DFT results

| crystal | space group | system | functional | remark | result | experimental value |
|---|---|---|---|---|---|---|
| Nb | Im-3m | - | DFT (PBEsol) | - | isotropic aggregate VP 5.068 km s⁻¹; polycrystalline transverse sound velocity 1.929 km s⁻¹; Debye characteristic temperature from elastic data 251.2 K | longitudinal speed of sound = 4.92 km/s (polycrystal, 293 K), transverse speed of sound = 2090 m/s, Debye temperature = 277 K (from elastic constants, T to 0 K) |
| In2Ga4PSb5 | Pm | Te substituting for Sb (site 2 of 5), 1 in 10 | DFT (LDA) | - | mean density of states in a window of roughly ±0.4 eV centred on EF 0.131 states/eV per atom | - |
| Ti3Nb3Bi2 (10-10) surface | R32, #155 | t_film = 6.5 Å | DFT (r2SCAN) | - | work function 3.67 eV | - |
| Ge5SiN8 | I-4, #82 | neutral V_N defect (next to 2 Ge and 1 Si), 28-atom host supercell, chemical potentials taken from the elemental phases | DFT (PBE) | doubtful: it includes the strain energy of another functional's geometry | formation enthalpy 3.00 eV | - |
| alpha-AgGaO2 (11-20) surface | - | t_film = 7.5 Å | DFT (PBEsol) | - | theoretical electronic band gap 0.72 eV | bulk AgGaO2 (3-layer polytype, R-3m): band gap = 2.5 eV (powder, diffuse reflectance) |
| L12 ZrIr3 (111) surface | - | t_film = 4.6 Å | DFT (PBE) | - | surface formation energy 2.22 J/m^2 | - |
| GaAlNAs | P3m1, #156 | neutral V_Ga defect, 36-atom host supercell, chemical potentials taken from the elemental phases | PET-OMat-S (machine-learned potential) | - | formation enthalpy -0.07 eV | - |
| MgSiO3 | C2/m, #12 | - | DFT (PBE) | - | effective mass of electrons 0.42 m_e | - |